Computed values

At the r2SCANh level, Zn₇PdTa₁₆O₄₈ (Cmmm, no. 65) shows a V/N of 11.5 Å³ per atom.
According to r2SCAN, NbIrZn₂ (F-43m, no. 216) has a V/N of 14.8 Å³ per atom.
At the r2SCANh level, USc6C6 (R-3) shows a V/N of 14.6 Å³ per atom.
According to r2SCAN, LiP3H2 (Pc) has a V/N of 17.2 Å³ per atom.
According to HSE06, double perovskite Ba₂CaTeO₆ has a V/N of 14.8 Å³ per atom.
When CsNbO3 (P21/c) is measured, the volume is 18.67 Å³/atom (diffraction). According to r2SCAN+rVV10, cesium niobate (Fd-3m, no. 227) has a V/N of 15.9 Å³ per atom.
According to r2SCAN, Cr₈AlGe₂C₄ (P-6m2, no. 187) has a V/N of 11.7 Å³ per atom.
According to r2SCAN, HoSc₃Se (Cmcm, no. 63) has a V/N of 23.4 Å³ per atom.
At the r2SCAN level, Ca₃AgCdAs₂Te₂ (R3m, no. 160) shows a V/N of 27.2 Å³ per atom.
According to r2SCAN, CuPS (Pbcn, no. 60) has a V/N of 17.3 Å³ per atom.
According to r2SCAN, Sc₂CS (P6₃/mmc, no. 194) has a V/N of 15.3 Å³ per atom.
According to r2SCAN, Pt₈Ag₁₄F (R-3m, no. 166) has a V/N of 15.9 Å³ per atom.